DFT results

According to PBEsol, Ge3C [P3m1] (-2.4% biaxial strain in the (10-10) plane, other dimensions held) has a mean density of states in a window of roughly ±0.2 eV centred on E_F of 0.210 states/eV per atom, an average v_F of 4.578 10⁵ m/s, an isotropically averaged Drude plasma energy of 3.441 eV, a strain energy per atom of 15.64 meV/atom and an average in-plane stress (tensile positive) of -6.467 GPa.
According to BEEF-vdW, SrAg2GaAl [Imm2, no. 44] has an enthalpy of formation of -0.3 eV/atom.
At the HSE06 level, Cs2Li2Cd2Te3Se [C2, no. 5] shows an enthalpy of formation of -1.1 eV/atom.
According to r²SCAN+D3(BJ), HfSnSe2Te2 [P-3m1, no. 164] has a cell volume per atom of 28 Å³/atom.
According to PBEsol, gamma-FeSi2 (remark: without LO-TO splitting) has a highest optical phonon frequency at Γ of 329 cm⁻¹.
According to PET-OMat-S (machine-learned potential), WRu2Co [P4/mmm, no. 123] has an enthalpy of formation of 0.0 eV/atom.
At the r²SCAN level, RuCu3 [Pmmm, no. 47] shows a cell volume per atom of 12 Å³/atom.
According to SevenNet-0 (machine-learned potential), NbTiN2 [Pmc21] has a G_VRH of 151.4 GPa, a VRH-averaged elastic modulus E of 392.2 GPa, a ν_VRH of 0.295, a v_L (polycrystal) of 8.836 km s⁻¹, a speed of sound (shear waves, polycrystal) of 4.766 km s⁻¹ and a Debye temperature from elastic wave velocities of 723.1 K.
At the PET-OMAD-S (machine-learned potential) level, GeSi6C7 [I-4m2, no. 119] shows a lowest zone-center optical phonon frequency (negative if imaginary) of 143.3 cm⁻¹, a direction-averaged lattice contribution to the thermal conductivity at 300 K of 214.3 W/mK, a lattice contribution to the thermal conductivity normal to the c axis at 300 K of 267.6 W/mK and an orientation-averaged phonon thermal conductivity at 300 K for isotopically pure material of 269.7 W/mK.
At the PET-OMAD-S (machine-learned potential) level, ZrPd2Si2 [I4/mmm] (remark: without LO-TO splitting) shows a highest optical phonon frequency at Γ of 548 cm⁻¹.
According to PET-OMat-S (machine-learned potential), 8H-SiC [P63mc, no. 186] (under an applied pressure of 2.5 GPa) has a direction-averaged lattice contribution to the thermal conductivity at 300 K of 338.7 W/mK, a lattice contribution to the thermal conductivity normal to the c axis at 300 K of 386.8 W/mK, a phonon thermal conductivity along the c-axis at 300 K of 242.6 W/mK and an orientation-averaged phonon thermal conductivity at 300 K for isotopically pure material of 381.9 W/mK. When SiC (4H, P63mc) at ambient pressure is measured, the thermal conductivity is 4.9 W/(cm K) (300 K) and the thermal conductivity is 345 W/(m K) (single crystal, along c, 300 K, semi-insulating). When SiC (α, P63mc) at ambient pressure is measured, the thermal conductivity is 490 W/(m K) (in the basal plane).
According to vdW-DF3-opt2, B4AsN3 [P-43m, no. 215] has a cell volume per atom of 8 Å³/atom.
According to r²SCAN, wurtsalt ZnZrN2 [P3m1, no. 156] (under an applied pressure of 5 GPa) has a theoretical energy gap of 2.5 eV.
At the SCAN+rVV10 level, ordered SnSe0.5S1.5 [R-3m, no. 166] shows a cell volume per atom of 24 Å³/atom.
According to r²SCAN, KBa2BiO5 [Immm] has a lattice parameter a of 4.280 Å, a cell length b of 6.479 Å, a lattice parameter c of 12.22 Å, a calculated density of 5.907 g/cm³ and a mean NN distance of 2.338 Å.
At the r²SCAN+D3(BJ)-ATM level, HfSiO4 [P4/nbm, no. 125] shows a lowest zone-center optical phonon frequency (negative if imaginary) of 126.5 cm⁻¹, a ⟨ε_∞⟩ of 4.123, a n_avg (long-wavelength limit, mean over directions) of 2.031 and an optical birefringence (extraordinary minus ordinary) of -0.066. Measurements on HfSiO4 (phase not stated) find an electronic permittivity of 3.8.
According to rVV10, SnC2N2Te2 [P-1, no. 2] (remark: without LO-TO splitting) has a highest optical phonon frequency at Γ of 2070 cm⁻¹.
According to r²SCAN, Ruddlesden–Popper Sr4Ti3O10 ((001) plane strained biaxially by +1%) has an out-of-plane strain normal to (001) of -0.642 %.
According to PET-OMat-S (machine-learned potential), MgHg2ZnTe4 [I-42m, no. 121] has a G_VRH of 15.02 GPa, a VRH-averaged elastic modulus E of 39.54 GPa, a c11 of 48.39 GPa, a c12 of 30.28 GPa, a c13 of 29.74 GPa and a c33 of 45.99 GPa.
At the rVV10 level, CuSiO3 [Pmma, no. 51] ((001) plane strained biaxially by -1%) (remark: not the ground state; without LO-TO splitting) shows a highest optical phonon frequency at Γ of 1018 cm⁻¹.
At the r²SCAN+SOC level, Cs3RbLi2P2 [Pm, no. 6] shows an enthalpy of formation of -0.5 eV/atom.
According to PBEsol, K2CaCd2Te4 [C2/m] has a lowest zone-center optical phonon frequency (negative if imaginary) of 39.55 cm⁻¹.
According to BEEF-vdW, NbS2 [R-3m] (at 0.5 GPa) (remark: without LO-TO splitting) has a highest optical phonon frequency at Γ of 389 cm⁻¹. When NbS2 (3-layer polytype, R3m) at ambient pressure is measured, the highest zone-centre phonon is 450 cm⁻¹ (Raman spectroscopy).
According to HISS, MgAlGaSnAs4 [I-4] (at 4 GPa) has a theoretical minimum direct band gap of 2.298 eV.
According to PBEsol, wurtz-kesterite Cu2ZnSiS4 ((100) plane strained biaxially by -1.2%) has a strain energy per atom of 2.221 meV/atom and an average in-plane stress (tensile positive) of -1.705 GPa.
At the r²SCAN level, Be2C3 [Pnnm, no. 58] shows a cell volume per atom of 8 Å³/atom.
At the r²SCAN level, TiOs2Sn [Fm-3m] shows a calculated density of 14.61 g/cm³, a mean NN distance of 2.723 Å, a lattice parameter a of 6.289 Å and an avg. NN distance at the Os site (8 neighbors) of 2.723 Å.
At the r²SCAN level, ScIn4GaN6 [C2/m, no. 12] shows a CBM effective mass of 0.12 m_0.
At the r²SCAN level, In3Ga3Al2P8 [R3m] shows an enthalpy of formation of -0.5 eV/atom.
At the r²SCAN level, CdHg2ZnTe4 [R3m, no. 160] shows a lattice parameter a of 4.563 Å, a lattice parameter c of 44.81 Å, a calculated density of 6.716 g/cm³ and a mean NN distance of 2.768 Å.
According to r²SCAN, Cs2Cd2SnTe4 [C2/m, no. 12] (-3% uniaxial deformation along [100], cell otherwise fixed) (remark: without LO-TO splitting) has a highest optical phonon frequency at Γ of 162 cm⁻¹.
According to HSE06, Al3GaN2As2 [Cmm2, no. 35] has a cell volume per atom of 16 Å³/atom.